Simulation summary

(101̄0) trigonal MnZnSe₂ surface (No. 164), 6.5-Å-thick slab | MACE-MPA-0 (machine-learned potential) | surface energy γ 0.26 J/m2
(010) rhombohedral Pb₅SSe₂Te₂ surface (No. 160), 6.6-Å-thick slab | PBEsol | nearest-neighbor distance averaged over all atoms 2.798 Å | geometric slab thickness excluding atomic radii 4.622 Å | shortest interatomic distance 2.530 Å
trigonal SnWS₂TeSe (No. 156), neutral selenium monovacancy (V_Se), 24-atom cell, μi = μi(pure element) | rev-vdW-DF2 (remark: doubtful: it includes the strain energy of another functional's geometry) | defect formation enthalpy ΔHf 0.15 eV
cubic Ag₄SO (No. 215) | PBE+D3(BJ) (remark: doubtful: it includes the strain energy of another functional's geometry) | mixing enthalpy with respect to Pn3̄m Ag₂O and Pn3̄m Ag₂S -18.51 meV atom⁻¹
(111) Mo surface, 8.1-Å-thick slab | BLYP | E_vac − EF 3.28 eV [experiment: work function = 4.4 eV (single crystal, (111) face, thermionic emission)]
tetragonal TaWMo (No. 107), titanium replacing tantalum (Ti_Ta), 1 out of 9 | LDA (remark: doubtful: it includes the strain energy of another functional's geometry) | ΔE_sub -0.11 eV
tetragonal GeZrO₄ (No. 125) | PBE | volume per atom 10.6 Å³/atom [experiment: GeZrO4 (I41/a): volume = 10.41 Å³/atom (diffraction)]
(110) cubic LiPdAgIn surface (No. 216), 4.5-Å-thick slab | MACE-MPA-0 (machine-learned potential) | surface energy γ 0.78 J/m2